{"formula": "Ti6C5N", "sg": "C2/m, no. 12", "xc": "DFT-r2SCAN", "density of states N(E) averaged over approximately EF ± 0.4 eV [states/eV per atom]": 0.176}
{"formula": "B2 ScRu", "sg": "Pm-3m, no. 221", "xc": "DFT-PBE", "remark": "doubtful: it includes the strain energy of another functional's geometry", "E_form [eV/atom]": -0.5, "experiment": "formation enthalpy -89 kJ/mol (give or take 0.023, by direct synthesis calorimetry)"}